1. MnNiLiF6 (P42nm): r2SCAN+U volume per atom 11 Å^3/atom
2. Au3KS2 (R-3m): HSEsol volume per atom 32 Å^3/atom
3. Ca2PoI2 (R-3m): rev-vdW-DF2 volume per atom 38 Å^3/atom
4. Cs2AuInF6 (Fm-3m): r²SCAN volume per atom 19 Å^3/atom
5. Mo9TiZr6Si2 (P-3m1): PBE volume per atom 18 Å^3/atom
6. CuLaGe (P63/mmc): r²SCAN volume per atom 22 Å^3/atom
7. ScCs2IO6 (Fm-3m): r2SCAN+rVV10 volume per atom 14 Å^3/atom
8. NdZn2 (Imma): r²SCAN volume per atom 21 Å^3/atom [lab value: volume 21.44 Å³/atom (diffraction)]
9. B3O4F (P21): r²SCAN volume per atom 8 Å^3/atom
10. AuRbI4 (P21/c): optB86b-vdW volume per atom 40 Å^3/atom
11. beta2-ThNa2F6: r2SCAN+rVV10 volume per atom 13 Å^3/atom
12. SrB2C6 (P6/mmm): r²SCAN volume per atom 12 Å^3/atom